Calculated properties

Task: estimate the r²SCAN result for GdMnNi4 in F-43m.
Answer: bulk elastic modulus 145 GPa

Q: What does r²SCAN give for NaI (sodium iodide) in P6_3/mmc?
A: The bulk elastic modulus is 13 GPa.
As measured, NaI (Fm-3m) has a bulk modulus of 15 GPa (shock wave).

Q: What does r²SCAN give for wurtzite lithium fluoride in P6_3mc?
A: The bulk elastic modulus is 58 GPa.
As measured, LiF (rocksalt, Fm-3m) has a bulk modulus of 67.1 GPa (293 K).

Task: estimate the r²SCAN result for Ca3LaO4 (calcium lanthanum oxide) in Pm-3m.
Answer: bulk elastic modulus 120 GPa

Q: What does r²SCAN+rVV10 give for Ca3NdTbTe2Se3 in R3m?
A: The bulk elastic modulus is 58 GPa.

Q: What does PBEsol give for V2B2C in R-3m?
A: The bulk elastic modulus is 300 GPa.

Task: estimate the r²SCAN result for Ta3C2P in R3m.
Answer: bulk elastic modulus 286 GPa

Q: What does r²SCAN+U give for ordered W0.5Mo0.5BO3 in R-3?
A: The bulk elastic modulus is 195 GPa.

Q: What does r²SCAN give for Si13C14P in R3?
A: The bulk elastic modulus is 230 GPa.

Q: What does r²SCAN give for Cu4SiS5 in I-4?
A: The bulk elastic modulus is 89 GPa.

Task: estimate the r²SCAN+U result for CaCu3V4O12 (calcium copper vanadium oxide) in R-3.
Answer: bulk elastic modulus 226 GPa

Task: estimate the r²SCAN+rVV10 result for CsBr2Cl5 in P-1.
Answer: bulk elastic modulus 12 GPa

Task: estimate the r²SCAN+rVV10 result for Na2In3ZrTe6 in R-3m.
Answer: bulk elastic modulus 40 GPa

Q: What does r²SCAN give for ordered Mg0.5Cd0.5P2 in Pc?
A: The bulk elastic modulus is 60 GPa.

Q: What does r²SCAN give for HfZrON2 in Ibca?
A: The bulk elastic modulus is 223 GPa.

Task: estimate the r²SCAN result for ordered Sr0.5Ca0.5O2 in C2.
Answer: bulk elastic modulus 86 GPa

Task: estimate the r²SCAN+rVV10 result for SrTe3O8 in P4_2/m.
Answer: bulk elastic modulus 103 GPa

Task: estimate the r²SCAN result for LiCrO2 (lithium chromium oxide) in Pnma.
Answer: bulk elastic modulus 168 GPa
In experiments on LiCrO2 (R-3m), the bulk modulus is 161 GPa (powder, 300 K, synchrotron X-ray diffraction in a diamond anvil cell with neon).

Task: estimate the PBEsol result for LiRu7Rh4 intermetallic in P3m1.
Answer: bulk elastic modulus 245 GPa

Task: estimate the r²SCAN result for spinel zinc gallate.
Answer: bulk elastic modulus 198 GPa
Measurements on it find a bulk modulus of 233 GPa (spinel).

Task: estimate the r²SCAN result for Ti5C4H in P3m1.
Answer: bulk elastic modulus 217 GPa

Q: What does r²SCAN+rVV10 give for LuOBr (lutetium oxybromide) in P4/nmm?
A: The bulk elastic modulus is 43 GPa.

Q: What does r²SCAN+rVV10 give for ordered In0.5Al0.5P in I-42d?
A: The bulk elastic modulus is 81 GPa.

Q: What does r²SCAN give for ordered RbBr0.5Cl2.5 in P2_1/m?
A: The bulk elastic modulus is 12 GPa.

Q: What does r²SCAN+rVV10 give for RuI3 (ruthenium(III) iodide) in Pmmn?
A: The bulk elastic modulus is 17 GPa.

Task: estimate the r²SCAN result for LiBa2AlS4 (lithium barium aluminum sulfide) in P2_1/m.
Answer: bulk elastic modulus 46 GPa

Q: What does r²SCAN give for Ba3AlO4 (barium aluminum oxide) in I4/mcm?
A: The bulk elastic modulus is 76 GPa.

Q: What does r²SCAN give for SnV2O7 (tin vanadium oxide) in Pa-3?
A: The bulk elastic modulus is 67 GPa.

Task: estimate the r²SCAN result for Al2Si7C7N2 in Cmc2_1.
Answer: bulk elastic modulus 223 GPa

Q: What does r²SCAN+rVV10 give for InSnSb9 (indium tin antimonide) in R3m?
A: The bulk elastic modulus is 41 GPa.

Q: What does r²SCAN+rVV10 give for ReTeSe in F-43m?
A: The bulk elastic modulus is 86 GPa.

Q: What does r²SCAN give for Mg3MoAs2S2 in P6_3/mmc?
A: The bulk elastic modulus is 94 GPa.